- BaSrCl4 (P4/mmm), +2.4% biaxial strain in the (110) plane: HSE06 mean electron mass 0.46 m_e
- LaH2I (R-3m): r2SCAN+rVV10 energy of formation -1.22 eV/atom
- Sr2Nb2O7 (Cmc21), -2% uniaxial strain along [100]: SevenNet-0 (machine-learned potential) volume 14.4 Å³/atom; vs experiment: unstrained Sr2Nb2O7 (Cmc21): volume = 13.58 Å³/atom (diffraction)
- C10H2I2O2S2 (P21/c), at 4.5 GPa: r2SCAN+D4 volume 13.3 Å³/atom; vs experiment: C10H2I2O2S2 (P21/c) at ambient pressure: volume = 16.37 Å³/atom (93 K, diffraction)
- TiWN2 (P3m1): PBEsol lattice constant a 3.051 Å, lattice constant c 11.64 Å, density 9.191 g/cm³, mean distance to the nearest neighbour 1.943 Å, shortest distance from W to its first shell of neighbours 1.937 Å, longest distance from W to its first shell of neighbours 2.082 Å
- MnFe8Ni3 (Pmmm): WC net moment 2.05 μB/atom
- Ca2IrNi3P4 (P-4m2), at 8 GPa: PBEsol+DMFT largest lasting moment of a d shell in the paramagnet 0.136 μB, largest instantaneous moment of a d shell 0.991 μB, mass enhancement of the quasiparticles 1.151
- HfPdFeGa (F-43m): r2SCAN (remark: not the ground state) bulk modulus 146 GPa
- TiGaBr6 (R-3): r2SCAN lowest optical phonon at the zone centre (negative if imaginary) 40.80 cm⁻¹
- Hf2TaWC4 (C2/m): SevenNet-0 (machine-learned potential) bulk modulus 290 GPa
- B2 AgSc (Pm-3m), -1% biaxial strain in the (001) plane: PET-OMat-S (machine-learned potential) (remark: without LO-TO splitting) top optical phonon 162 cm-1
- Al4Ni3Ag (P-4m2): SCAN density of states within about 0.2 eV of the Fermi level 0.331 states/eV per atom
- K2SnSeTe (P21/m), +2.25% uniaxial strain along [010]: r2SCAN calculated band gap 1.04 eV
- Hf2OCl5 (I4/mmm), +2% biaxial strain in the (001) plane: HSE06 density of states within about 0.2 eV of the Fermi level 0.269 states/eV per atom
- Cu4As6N12O (I-43m), at 6 GPa: PBEsol+DMFT calculated band gap 2.96 eV
- Y2STeH2 (P-3m1): LDA (remark: doubtful) mean electron mass 0.25 m_e